First-principles data

| Formula | Symmetry | Case | lab value | Method | Result |
|---|---|---|---|---|---|
| Ba3N3RbTe3 | P21/c | - | - | r2SCAN | volume per atom 35.7 Å³ per atom |
| CeIr2B2 | I4/mmm | - | CeIr2B2 (Fddd): volume 15.02 Å³/atom (diffraction) | LDA | volume per atom 13.9 Å³ per atom |
| NbO-type NW | - | - | NW (hexagonal, P-6m2): density 15940 kg/m³, or 15.94 g/cm³ | r2SCAN | density 14.29 g/cc; energy relative to the most stable decomposition products -14 meV atom⁻¹; cohesive energy Ec 6.86 eV atom⁻¹; DOS at the Fermi level 0.26 per eV per atom |
| Ca–Si(110) junction with interfacial hydrogen | - | - | - | Our DFT code (LDA) | electron injection barrier 0.624 eV; log10 DOS at mid-gap 14.63 per eV and cm²; ideal work of separation 2.35 J/m^2 |
| Ba2H7Mn | Imm2 | - | - | HSE06 | computed direct gap Eg^dir 2.92 eV |
| LaGeBr | R-3m | - | - | r2SCAN+rVV10 | net magnetization 0.00 μB/atom |
| AlO3Y | R-3c | - | - | GW (G0W0 from r2SCAN) | computed energy band gap 7.70 eV |
| BiO8P2Y | I-4m2 | - | - | an optimally tuned hybrid with spin-orbit coupling | computed energy band gap 6.10 eV |
| SrMgOsO6 | P-31c | - | - | HSE06 | computed energy band gap 2.39 eV |
| H3SnZr2 | P4/nmm | - | - | r2SCAN | enthalpy of formation -0.48 eV atom⁻¹ |
| SbTeY2 | P4/mmm | - | - | r2SCAN | net magnetization 0.00 μB/atom |
| CuBe2AlTe4 | I-4 | - | - | HSE06+D3 | computed energy band gap 2.30 eV |
| MoSe2:Nb ([Nb] = 10^19 cm⁻³, growth temperature 1100 °C, anion share 0.85) | - | - | - | VASP (PBEsol with hybrid band edges) | decimal logarithm of the hole number density per cubic centimetre 18.06; acceptor level EA 0.147 eV; log₁₀ solid solubility (cm⁻³) 20.66; supersaturation expressed as a chemical potential difference -0.949 eV |
| Ac2Se5Zr | Pnma | - | - | r2SCAN | enthalpy of formation -2.10 eV atom⁻¹ |
| BaCe4Rh5 | Cmcm | - | - | PBE | density 8.40 g/cc; energy relative to the most stable decomposition products 27 meV atom⁻¹; cohesive energy Ec 5.43 eV atom⁻¹; DOS at the Fermi level 1.56 per eV per atom |
| Ba2LiSi3 (10-10) | P6/mmm | - | - | PBE | specific surface energy 0.66 J/m^2 |
| KLaTe2 | R-3m | - | - | r2SCAN+rVV10 | enthalpy of formation -1.75 eV atom⁻¹ |
| P in Si(001) under Sb at Δμ = −0.28 eV | - | - | - | VASP (PBE) | specific surface energy 0.588 J/m^2; potential for clearing -0.906 eV; phase-boundary distance 0.62 eV |
| NiCuAl3 | P3m1 | - | - | r2SCAN | enthalpy of formation -0.46 eV atom⁻¹ |
| Sb3Sc5 | P4/nmm | - | - | PBEsol | volume per atom 22.9 Å³ per atom |
| Cu3LiSe4Ti | P-43m | - | - | DD-r2SCANH with spin-orbit coupling | energy by which the lowest direct gap exceeds the band gap with the DD-r2SCANH functional 0.48 eV |
| MgPtSn | F-43m | (111) surface | - | RPBE | ΔE_H (RPBE) -0.24 eV; ΔE_ads(OH) at the RPBE level -0.41 eV; H adsorption energy minus OH adsorption energy (RPBE) 0.18 eV |
| In(HCO2)2(OH) | I-42d | - | - | r2SCAN | position of the hole polaron level relative to the valence band edge 3.81 eV; stabilisation energy of the self-trapped hole relative to the delocalised hole 1.06 eV |
| PRhRu (001) | Pnma | - | - | RPBE | RPBE activation energy for H2O dissociation from the gas phase 0.38 eV; dissociation barrier of adsorbed H2O (RPBE) 0.59 eV; RPBE transition-state energy for H2O dissociation 0.38 eV; RPBE molecular adsorption energy of H2O -0.21 eV; RPBE dissociative adsorption energy of H2O (adjacent fragments) -0.35 eV |